DFT results

Task: estimate the HISS result for CuAgGa2Se2Te2 (space group P1) (on the lattice of CuAgAl2Se2Te2).
Answer: calculated smallest direct gap 1.749 eV

Q: What does hybrid DFT (HSE06) give for Cd<sub>3</sub>Zn<sub>3</sub>SeTe<sub>5</sub> (space group P3m1) (uniaxial strain ∥ [0001]: +3%, transverse dimensions constant)?
A: The calculated smallest direct gap is 1.039 eV, the energy relative to the unstrained cell is 7.275 meV/atom and the uniaxial stress, positive in tension is 2.445 GPa.

Task: estimate the B3LYP result for Ge<sub>4</sub>S<sub>2</sub>SeTe (space group Cm) (1 GPa).
Answer: calculated smallest direct gap 0.922 eV

Task: estimate the HSE06+D3 result for solid hydrogen peroxide (HO) (space group P4<sub>1</sub>2<sub>1</sub>2) (+2.4% isotropic strain within the (110) plane).
Answer: calculated smallest direct gap 7.304 eV, energy relative to the unstrained cell 0.249 meV/atom and mean in-plane stress, positive in tension 0.826 GPa

Task: estimate the AM05 result for intermetallic LiTiRuBi (space group F-43m).
Answer: calculated smallest direct gap 0.978 eV

Task: estimate the RS-DDH result for InAl3P2Sb2 (space group Cm) (+2% biaxial strain in the (001) plane).
Answer: calculated smallest direct gap 1.596 eV

Task: estimate the DFT (LDA) result for GaSiO3 (space group P-31m) (+2.25% shear strain between [0001] and [11-20]).
Answer: calculated smallest direct gap 3.781 eV

Q: What does B1WC give for the barium magnesium fluoride Ba<sub>2</sub>MgF<sub>6</sub> (space group I4/mmm) (+1.5% isotropic strain within the (001) plane)?
A: The calculated smallest direct gap is 8.657 eV.

Task: estimate the RS-DDH result for BaSiN<sub>2</sub> (space group I-42d) (+0.8% isotropic strain within the (110) plane).
Answer: calculated smallest direct gap 3.887 eV
Experiment gives unstrained BaSiN2 (Cmce) a band gap of 4.1 eV (powder, diffuse reflectance).

Q: What does rev-vdW-DF2 give for Pb<sub>7</sub>Se<sub>6</sub>Te (space group R3m)?
A: The calculated smallest direct gap is 1.111 eV.

Task: estimate the hybrid DFT (HSE06) result for AlB<sub>2</sub>N<sub>3</sub> (space group Cm) (uniaxial strain ε = -1% along [100]).
Answer: calculated smallest direct gap 4.667 eV

Q: What does hybrid DFT (HSE06) give for CaGaAlS4 (space group P4/nbm) (on the lattice of SrGaAlS4)?
A: The calculated smallest direct gap is 3.883 eV.

Q: What does hybrid DFT (HSE06) give for zircon-type YVO<sub>4</sub> (-4.5% isotropic strain within the (001) plane)?
A: The calculated smallest direct gap is 4.469 eV.
In the lab, unstrained YVO4 (I41/amd) shows an optical gap of 3.7 eV (powder, 295 K, inflection point of the photoluminescence excitation edge).

Task: estimate the DFT-PBEsol result for the silver bismuth oxide AgBi<sub>3</sub>O<sub>6</sub> (space group P2/m) (lattice fixed to that of CuBi<sub>3</sub>O<sub>6</sub>).
Answer: calculated smallest direct gap 0.773 eV

Task: estimate the DFT (LDA) result for Ca4SeTe3 (space group Cmmm) (-3% uniaxial strain along [010]).
Answer: calculated smallest direct gap 1.322 eV

Q: What does mBJ give for ordered InAs<sub>0.25</sub>Sb<sub>0.75</sub> (space group Pmm2) (+2% isotropic strain within the (001) plane) (remark: doubtful: the gap is so narrow that the bands may be crossed or inverted)?
A: The calculated smallest direct gap is 0.047 eV.